Calculated properties

Within hybrid DFT (HSE06), a neutral W-on-Se antisite in 2H-WSe2 (space group P63/mmc) (under +0.5% of biaxial strain in the (0001) plane, 24-atom cell) is found to have a calculated widest gap in the density of states around EF of 0.591 eV and a calculated HOMO-LUMO energy gap ΔEHL of 0.000 eV. In the lab, undoped WSe2 (2H, P63/mmc) shows a band gap of 1.3 eV (time-resolved ARPES).

A Se(N) center in ordered Ga0.25Al0.75N (space group P-43m, no. 215) (1-in-16 replacement) was studied in HSEsol, where its calculated widest gap in the density of states around EF equals 2.748 eV and its calculated HOMO-LUMO energy gap ΔEHL equals 0.000 eV. Experimentally, Ga0.25Al0.75N (alloy, wurtzite, P63mc) has a band gap of 5.25 eV (film, 300 K, deep-UV photoluminescence).

A neutral O vacancy in rutile SnO2 (space group P42/mnm) (under +3% of biaxial strain in the (001) plane, 24-atom cell) was studied in HSE06@PBE, where its calculated widest gap in the density of states around EF equals 1.895 eV and its calculated HOMO-LUMO energy gap ΔEHL equals 1.895 eV. Measurements on undoped SnO2 (tetragonal, P42/mnm) find a band gap of 3.6 eV.

Within hybrid DFT (HSE06), a Cd(La) center in CsLaS2 (space group R-3m, no. 166) (1-in-7 replacement) is found to have a calculated widest gap in the density of states around EF of 2.882 eV, a calculated HOMO-LUMO energy gap ΔEHL of 0.192 eV, a total magnetic moment per cell of 1 Bohr magnetons and a max. atomic spin moment ms of 0.098 Bohr magnetons.

3C-SiC (space group F-43m, no. 216) was studied in HSE06@PBE, where its calculated widest gap in the density of states around EF equals 2.284 eV and its calculated HOMO-LUMO energy gap ΔEHL equals 2.284 eV. When SiC (F-43m) is measured, the band gap is 2.36 eV (3C, approximate).

Within HSEsol, a Te(I) center in Na3Cl2I (space group P-3m1, no. 164) (1 in every 4, with +2.4% equibiaxial strain parallel to (0001) in the ordered crystal's frame) is found to have a calculated widest gap in the density of states around EF of 2.470 eV, a calculated HOMO-LUMO energy gap ΔEHL of 0.000 eV and a max. atomic spin moment ms of 0.454 Bohr magnetons.

ordered InP0.75As0.25 (space group Amm2, no. 38) was studied in r2SCAN+D4, where its calculated widest gap in the density of states around EF equals 0.601 eV and its calculated HOMO-LUMO energy gap ΔEHL equals 0.601 eV.

Within DFT (PBEsol), a V(S)⁰ center in ordered CdS0.25Se0.5Te0.25 (space group P3m1, no. 156) (32-atom simulation cell) is found to have a calculated widest gap in the density of states around EF of 0.432 eV and a calculated HOMO-LUMO energy gap ΔEHL of 0.432 eV.

Within DFT (PBE), a V(Al)⁰ center in layered alpha-LiAlO2 (28-atom simulation cell) is found to have a calculated widest gap in the density of states around EF of 6.189 eV and a calculated HOMO-LUMO energy gap ΔEHL of 0.000 eV.

Within HSE06@PBE, an O(i)⁰ center in GaAl5N6 (space group P3m1, no. 156) (48-atom simulation cell) is found to have a calculated widest gap in the density of states around EF of 4.894 eV and a calculated HOMO-LUMO energy gap ΔEHL of 4.894 eV.

Within vdW-DF-cx, ordered Pb3ZnS1.5Se2.5 (space group Pm, no. 6) is found to have a calculated widest gap in the density of states around EF of 0.844 eV and a calculated HOMO-LUMO energy gap ΔEHL of 0.844 eV.

LiBGeO4 (space group I-4, no. 82) (at a (001) biaxial strain of -1.2%) was studied in DFT (PBEsol), where its calculated widest gap in the density of states around EF equals 4.653 eV and its calculated HOMO-LUMO energy gap ΔEHL equals 4.653 eV.

A Se(i)⁰ center in ordered Hg0.25Zn0.75S0.75Se0.25 (space group P3m1, no. 156) (32-atom simulation cell) was studied in DFT (PBEsol), where its calculated widest gap in the density of states around EF equals 0.967 eV and its calculated HOMO-LUMO energy gap ΔEHL equals 0.967 eV.

Within DFT (PBEsol), an atomically thin sheet of Mo3SSe3Te2 is found to have a calculated widest gap in the density of states around EF of 1.427 eV and a calculated HOMO-LUMO energy gap ΔEHL of 1.427 eV.

Within r2SCANh, a Li(Be) center in alpha-quartz BeF2 (x_Li = 16.7%) is found to have a calculated widest gap in the density of states around EF of 8.186 eV, a calculated HOMO-LUMO energy gap ΔEHL of 0.000 eV, a total magnetic moment per cell of 1 Bohr magnetons and a max. atomic spin moment ms of 0.225 Bohr magnetons.

ordered Hf0.5Zr0.5SiO4 (space group I-4m2, no. 119) was studied in DFT (r2SCAN), where its calculated widest gap in the density of states around EF equals 5.402 eV and its calculated HOMO-LUMO energy gap ΔEHL equals 5.402 eV.

Pb substituting for In in InAlPAs (space group Pmm2) (12.5% Pb) was studied in optB86b-vdW, where its calculated widest gap in the density of states around EF equals 0.476 eV and its calculated HOMO-LUMO energy gap ΔEHL equals 0.000 eV.

A V(Mg)⁰ center in ordered Mg0.5Cd0.5Sn0.5Si0.5O3 (space group R3, no. 146) (70-atom simulation cell) was studied in r2SCAN+rVV10, where its calculated widest gap in the density of states around EF equals 2.993 eV and its calculated HOMO-LUMO energy gap ΔEHL equals 0.000 eV.

spinel MgRh2O4 was studied in vdW-DF-C09, where its calculated widest gap in the density of states around EF equals 1.058 eV and its calculated HOMO-LUMO energy gap ΔEHL equals 1.058 eV.

Within HSE06@PBE, Al substituting for Ga in zinc-blende GaAs (space group F-43m) (1 in 16) is found to have a calculated widest gap in the density of states around EF of 0.863 eV and a calculated HOMO-LUMO energy gap ΔEHL of 0.863 eV. In the lab, undoped GaAs (sphalerite, F-43m) shows a band gap of 1.43 eV (at Γ).

Within DFT (LDA), WSeS (space group P-6m2, no. 187) is found to have a calculated widest gap in the density of states around EF of 0.484 eV and a calculated HOMO-LUMO energy gap ΔEHL of 0.484 eV. Experimentally, WSeS (P3m1) has an optical gap of 1.84 eV (film, 1 layer, photoluminescence band centre).

ordered ZnTe0.25Se0.75 (space group P-43m, no. 215) was studied in PW91, where its calculated widest gap in the density of states around EF equals 0.917 eV and its calculated HOMO-LUMO energy gap ΔEHL equals 0.917 eV.

A P(S) center in 2H-MoS2 (space group P6_3/mmc, no. 194) (biaxial ε∥ = +0.75% on (0001), doping level 1/16) was studied in optB88-vdW, where its calculated widest gap in the density of states around EF equals 0.351 eV and its calculated HOMO-LUMO energy gap ΔEHL equals 0.000 eV.

GeSi2N4 (space group R3m, no. 160) was studied in HSE06@PBE, where its calculated widest gap in the density of states around EF equals 3.755 eV and its calculated HOMO-LUMO energy gap ΔEHL equals 3.755 eV.

ordered Sn0.5Si0.25Ge0.25O2 (space group Immm, no. 71) was studied in PBE0@PBE, where its calculated widest gap in the density of states around EF equals 4.131 eV and its calculated HOMO-LUMO energy gap ΔEHL equals 4.131 eV.

An As(Ga)⁰ center (next to 2 As and 2 P) in ordered In0.4Ga0.6P0.4As0.6 (space group Cm, no. 8) (30-atom simulation cell) was studied in PBEsol0 (remark: doubtful: the step to a band edge, which was taken from another method's bands, may not hold here), where its calculated widest gap in the density of states around EF equals 1.616 eV and its calculated HOMO-LUMO energy gap ΔEHL equals 1.616 eV.

Within rev-vdW-DF2, Ge substituting for Mn in MnPS3 (space group C2/m) (1 in 6) is found to have a calculated widest gap in the density of states around EF of 0.833 eV and a calculated HOMO-LUMO energy gap ΔEHL of 0.833 eV. In experiments on undoped MnPS3 (layered MPS3 structure, C2/m), the band gap is 2.94 eV (5 K, optical).

GaAlO3 (space group Cm, no. 8) was studied in PBE0, where its calculated widest gap in the density of states around EF equals 5.782 eV and its calculated HOMO-LUMO energy gap ΔEHL equals 5.782 eV. Experimentally, GaAlO3 (alloy, R-3c) has a band gap of 6.45 eV (film, XPS energy-loss onset).

Within rSCAN, a neutral Ge interstitial in SiGe7 (space group Pmm2) (32-atom cell) is found to have a calculated widest gap in the density of states around EF of 0.230 eV and a calculated HOMO-LUMO energy gap ΔEHL of 0.000 eV.

Within HSE06@PBE, GaAlAs2 (space group P1) is found to have a calculated widest gap in the density of states around EF of 1.965 eV and a calculated HOMO-LUMO energy gap ΔEHL of 1.965 eV.

YScGaN3 (space group P3m1) was studied in hybrid DFT (HSE06), where its calculated widest gap in the density of states around EF equals 1.879 eV and its calculated HOMO-LUMO energy gap ΔEHL equals 1.879 eV.

Within DFT (r2SCAN), Cd5Se2Te3 (space group Cm) is found to have a calculated widest gap in the density of states around EF of 0.665 eV and a calculated HOMO-LUMO energy gap ΔEHL of 0.665 eV. When CdSe0.4Te0.6 (alloy) is measured, the band gap is 1.32 eV (minimum of gap versus composition).